With GGA-PBE, we obtain for MgNiN in P42/mmc, No. 131 a modulus of rigidity (G) of 50 GPa and a Young's modulus of 133 GPa.
Calculations on Cr3GaC in Pm-3m, No. 221 with r²SCAN yield a maximum local magnetic moment of 2.11 μ_B, a saturation magnetization of 1.39 T, an absolute value of the spin polarization at EF of 1 % and a ferromagnetic stabilization energy relative to the lowest competing magnetic order of 15 meV per magnetic atom.
With r2SCAN+U+rVV10, we obtain for Sr2FeO3Br in P4/nmm, No. 129 a maximum local magnetic moment of 3.76 μ_B, a saturation magnetization of 0.00 T and a ferromagnetic stabilization energy relative to the lowest competing magnetic order of -186 meV per magnetic atom.
With r2SCAN+U, we obtain for Mo2SiO4 in Fddd a net spin moment of 0.00 Bohr magnetons per atom.
With r2SCAN+rVV10, we obtain for Cs2CoCrS4 in Fddd, No. 70 a ΔHf of -1.07 eV per atom.
Calculations on Ge3Sb4O12 in R3, No. 146 with GGA-PBE yield a ΔHf of -1.41 eV per atom.
With r²SCAN, we obtain for RbAgSe in P63/mmc, No. 194 a theoretical density of 5.08 g/cc, a ΔE vs. competing phases of -30 meV/atom and a cohesive energy of 2.86 eV per atom.
Calculations on Li2HfV2O5 in P-1, No. 2 with r²SCAN yield a net spin moment of 0.00 Bohr magnetons per atom.
Calculations on KMn3O6 in P21/c, No. 14 with r2SCAN+U yield a B0 of 60 GPa.
Calculations on CsMgVO4 in F-43m, No. 216 with HSE yield a computed min. direct gap of 5.51 eV.
Calculations on Sc2Pt3In in P-3m1, No. 164 with r²SCAN yield a volume per atom of 17.7 Å^3/atom.
Calculations on La3Nb2N6 in I4/mmm, No. 139 with r²SCAN yield a B0 of 165 GPa.
With r2SCAN+U, we obtain for V2O3 in C2/m a net spin moment of 0.00 Bohr magnetons per atom.
Calculations on Sc2TiMnC4 in Immm, No. 71 with GGA-PBE yield a theoretical density of 4.66 g/cc, a ΔE vs. competing phases of 61 meV/atom, a cohesive energy of 6.56 eV per atom and a D(EF) of 0.43 per eV per atom.
Calculations on V4FePd5 in P4/m, No. 83 with r²SCAN yield a net spin moment of 0.00 Bohr magnetons per atom.
With rev-vdW-DF2, we obtain for P-AuBr a ΔHf of -0.07 eV per atom. In experiments on it, the formation enthalpy is -14 kJ/mol (powder, 298.15 K, evaluated thermochemical table).